Calculated properties

Q: What does PBE+D3(BJ) give for NbReSSe3 [P3m1]?
A: The enthalpy of formation is -0.6 eV per atom.

Task: estimate the GGA-PBEsol result for Pt3Fe [C2/m] (remark: not the ground state).
Answer: total magnetic moment per atom 0.9 Bohr magnetons per atom
As measured, Fe0.25Pt0.75 (alloy, Fm-3m) has a saturation moment per atom of 0.94 μB (4.2 K, magnetization).

Task: estimate the GGA-PBEsol result for Mg2ZnO3 [Pmmm] (at 3 GPa) (remark: without LO-TO splitting).
Answer: maximum zone-center phonon frequency (no LO-TO splitting) 617 cm-1

Task: estimate the GGA-PBEsol result for ZrTiCu2 [Amm2] (+0.8% biaxial strain in the (100) plane).
Answer: near-Fermi-level density of states (DOS, window half-width ≈ 0.2 eV) 1.159 states/eV per atom, average Fermi velocity 1.959 10⁵ m/s, energy difference ΔE with respect to the unstrained lattice 0.741 meV/atom and mean in-plane stress σ∥ (positive = tensile) 1.363 GPa

Task: estimate the GGA-PBE result for ScCo6AsP3 [P-6m2] (remark: doubtful).
Answer: enthalpy of formation -0.6 eV per atom

Task: estimate the r2SCAN+D3(BJ) result for Al2B2Sb3P [P-6m2] (remark: doubtful: it relaxed to a cell whose proportions differ from the given one's by over 8%).
Answer: near-Fermi-level density of states (DOS, window half-width ≈ 0.2 eV) 0.363 states/eV per atom

Task: estimate the LDA result for BAs [P-6m2] (remark: without LO-TO splitting).
Answer: maximum zone-center phonon frequency (no LO-TO splitting) 839 cm-1
Experimentally, BAs (zinc blende, F-43m) has a highest zone-centre phonon of 698 cm⁻¹ (single crystal, 294 K, Raman spectroscopy).

Task: estimate the GGA-PBEsol result for LaFeNi4 [P-6m2] (+1.5% biaxial strain in the (0001) plane).
Answer: mean atomic volume 14 Å^3/atom

Q: What does GGA-PBE give for a sheet of ReSSe (remark: doubtful)?
A: The vacuum work function is 4.9 eV.

Task: estimate the MACE-MPA-0 (machine-learned potential) result for LaCu3S3 [R-3].
Answer: Hill shear modulus 31.61 GPa, E_VRH 81.74 GPa, second-order elastic constant C11 109.5 GPa, second-order elastic constant C12 39.42 GPa, second-order elastic constant C13 41.61 GPa and second-order elastic constant C33 130.1 GPa

Q: What does PBE+D3(BJ) give for AgAu5AlSn [R3m]?
A: The mean atomic volume is 18 Å^3/atom.

Task: estimate the GGA-PBE result for MgZn2O3 [C2].
Answer: mean atomic volume 12 Å^3/atom

Task: estimate the GGA-PBE result for NiMo3 [P2/m] (on the lattice of WMo3).
Answer: near-Fermi-level density of states (DOS, window half-width ≈ 0.2 eV) 1.090 states/eV per atom and average Fermi velocity 2.952 10⁵ m/s

Q: What does GGA-PBEsol give for Pb3CdSn2S6 [Cmmm] (+0.75% biaxial strain in the (100) plane) (remark: doubtful: the average over energy may be far from the value at the Fermi level itself, and can even change the other way)?
A: The near-Fermi-level density of states (DOS, window half-width ≈ 0.4 eV) is 0.056 states/eV per atom.

Q: What does PET-OMat-S (machine-learned potential) give for CoIr3Ge2Si2 [P4mm]?
A: The lowest ω_opt(Γ) (< 0 if imaginary) is -91.56 cm-1.

Q: What does HSE06@PBE give for W3MoO12 [Pmm2] (-4.5% biaxial strain in the (001) plane, other dimensions held)?
A: The calculated Eg (direct) is 1.978 eV.

Q: What does vdW-DF-cx give for Mn2Ni4CdGa [R-3m] (on the lattice of Mn2Ni4InGa)?
A: The total magnetic moment per atom is 1.0 Bohr magnetons per atom.

Task: estimate the GGA-PBE result for CsCrP2Se7 [C2].
Answer: electron effective mass 0.36 m_e

Q: What does GGA-PBEsol give for CsSbP2O8 [P-3] (-0.8% uniaxial strain along [0001])?
A: The mean transverse strain ε_trans is 0.136 %.

Q: What does LAK give for W?
A: The Debye temperature from elastic constants is 371.2 K.
As measured, it has a Debye temperature of 383 K (A2).

Q: What does r²SCAN give for a sheet of InGaS2 (remark: doubtful)?
A: The ionization potential is 6.8 eV.

Q: What does GFN1-xTB (tight binding) give for Nb4S5Se3 [P3m1] (+3% biaxial strain in the (0001) plane)?
A: The mean atomic volume is 17 Å^3/atom.

Q: What does GGA-PBE give for Sc3AlN [Pm-3m] (on the lattice of Sc3InN)?
A: The near-Fermi-level density of states (DOS, window half-width ≈ 0.2 eV) is 0.501 states/eV per atom, the Hill shear modulus is 78.26 GPa, the E_VRH is 183.8 GPa, the second-order elastic constant C11 is 196.2 GPa, the second-order elastic constant C12 is 42.88 GPa and the second-order elastic constant C44 is 79.33 GPa.
Experiment gives unstrained Sc3AlN (cubic, Pm-3m) a Young's modulus of 249 GPa.

Q: What does GGA-PBEsol give for Sr3VMnO8 [R3m] (+1% biaxial strain in the (0001) plane)?
A: The electron effective mass is 1.80 m_e.